- Na2MnSnSe4 in I-4, no. 82, neutral tin monovacancy, 32-atom cell: DD-r2SCANH calculated largest spacing between adjacent energy levels near the Fermi level 1.175 eV, net μ_spin per cell 0.000 μB, maximum local spin moment 4.108 μB
- elemental silicon in P2221, no. 17, substitutional boron (site 7 of 7), 1 in 36: r2SCAN calculated largest spacing between adjacent energy levels near the Fermi level 0.878 eV, calculated occupied-unoccupied gap 0.000 eV [observed: undoped Si (phase not stated): band gap 1.17 eV (minimum gap)]
- LaAlTa2O8 in Cm, no. 8, neutral aluminum on the tantalum site (site 2 of 2), 24-atom cell: PBEsol (remark: doubtful) calculated largest spacing between adjacent energy levels near the Fermi level 2.778 eV
- CsCaI3 in R-3c, Br substituting for I, 1 in 18: r2SCAN (remark: doubtful: the cells may differ in a second way, such as a distortion that only some of them made, so their differences needn't come from the stated change) calculated largest spacing between adjacent energy levels near the Fermi level 4.326 eV, calculated occupied-unoccupied gap 4.326 eV
- Zn3Mo2O9 in P21/m, no. 11, titanium replacing zinc (site 2 of 3), 1 in 6: HSE06 calculated largest spacing between adjacent energy levels near the Fermi level 2.701 eV, calculated occupied-unoccupied gap 0.288 eV, net μ_spin per cell 2 μB, maximum local spin moment 0.800 μB
- CdSn7O8 in Amm2, no. 38, neutral tin monovacancy (site 3 of 5), 32-atom cell: HSE06+D3(BJ) calculated largest spacing between adjacent energy levels near the Fermi level 0.336 eV, calculated occupied-unoccupied gap 0.000 eV
- ScAl5N6 in P3m1, Ge substituting for Al (site 1 of 5), 1 in 20: HSE06 calculated largest spacing between adjacent energy levels near the Fermi level 2.894 eV, calculated occupied-unoccupied gap 0.708 eV, net μ_spin per cell 1 μB, maximum local spin moment 0.092 μB
- CdHg2Zn2Te5 in Cm, no. 8, neutral mercury monovacancy (site 1 of 2), 30-atom cell: r2SCAN calculated largest spacing between adjacent energy levels near the Fermi level 0.615 eV, calculated occupied-unoccupied gap 0.000 eV
- Fe3Al2Si3 in P-1, no. 2, tin replacing silicon (11-fold site), 4.17% Sn: DD-r2SCANH calculated largest spacing between adjacent energy levels near the Fermi level 0.604 eV, calculated occupied-unoccupied gap 0.604 eV [observed: undoped Fe3Al2Si3 (P-1): band gap 0.18 eV (polycrystal, Arrhenius plot of resistivity)]
- ordered Ba0.25Ca0.75Se in P63/mmc, no. 194: B3PW91 calculated largest spacing between adjacent energy levels near the Fermi level 3.144 eV, calculated occupied-unoccupied gap 3.144 eV
- thallium(III) oxychloride, sheet: HSEsol calculated largest spacing between adjacent energy levels near the Fermi level 2.197 eV, calculated occupied-unoccupied gap 2.197 eV
- Cs2As3 in Fmmm, no. 69: r2SCAN calculated largest spacing between adjacent energy levels near the Fermi level 0.711 eV, calculated occupied-unoccupied gap 0.711 eV
- Cd2SnSi2O8 in C2/m, no. 12, sulfur replacing oxygen (site 2 of 4), 1 in 16: HLE16 calculated largest spacing between adjacent energy levels near the Fermi level 1.952 eV, calculated occupied-unoccupied gap 1.952 eV
- titanium(IV) sulfide in I41/amd, no. 141, cerium replacing titanium, 1 in 8: LC-ωPBE (remark: doubtful) calculated largest spacing between adjacent energy levels near the Fermi level 4.931 eV, calculated occupied-unoccupied gap 4.931 eV [observed: undoped TiS2 (1T, P-3m1): band gap 0.17 eV]
- Mg3CdZn2Se6 in Cm, neutral Mg vacancy (site 2 of 3), 36-atom cell: PBEsol0 calculated largest spacing between adjacent energy levels near the Fermi level 1.740 eV, maximum local spin moment 0.281 μB
- MgCd2Zn3Te6 in Pmm2, neutral Cd-on-Te antisite (site 3 of 6), 24-atom cell: HSE06 calculated largest spacing between adjacent energy levels near the Fermi level 1.189 eV, calculated occupied-unoccupied gap 0.000 eV
- Pb4SnSeTe4 in I4mm, no. 107: vdW-DF-cx calculated largest spacing between adjacent energy levels near the Fermi level 0.406 eV, calculated occupied-unoccupied gap 0.406 eV
- Sc2IrBiO8 in Cmmm, no. 65: HSE06 (remark: not the ground state) calculated largest spacing between adjacent energy levels near the Fermi level 1.615 eV, calculated occupied-unoccupied gap 1.615 eV, maximum local spin moment 1.215 μB
- MgCd3SeTe3 in R3m: TASK calculated largest spacing between adjacent energy levels near the Fermi level 2.231 eV, calculated occupied-unoccupied gap 2.231 eV
- Ga4AlN3P2 in C2, no. 5: TASK calculated largest spacing between adjacent energy levels near the Fermi level 2.470 eV, calculated occupied-unoccupied gap 2.470 eV
- Ga3Al4N7 in R-3m, no. 166, zinc replacing aluminum (site 2 of 2), 25% Zn: LDA (remark: doubtful: the moment doesn't fit the electron count, so bands are partly filled on this k-mesh) calculated largest spacing between adjacent energy levels near the Fermi level 1.673 eV, calculated occupied-unoccupied gap 0.000 eV
- La3LuO6 in R-3, no. 148: DD-RSH-CAM calculated largest spacing between adjacent energy levels near the Fermi level 6.724 eV, calculated occupied-unoccupied gap 6.724 eV
- Sc2CoSnO6 in R3, no. 146: HISS calculated largest spacing between adjacent energy levels near the Fermi level 5.216 eV, calculated occupied-unoccupied gap 5.216 eV, maximum local spin moment 2.710 μB
- Zn6S3Se2Te in Cm: HSE06 calculated largest spacing between adjacent energy levels near the Fermi level 1.990 eV, calculated occupied-unoccupied gap 1.990 eV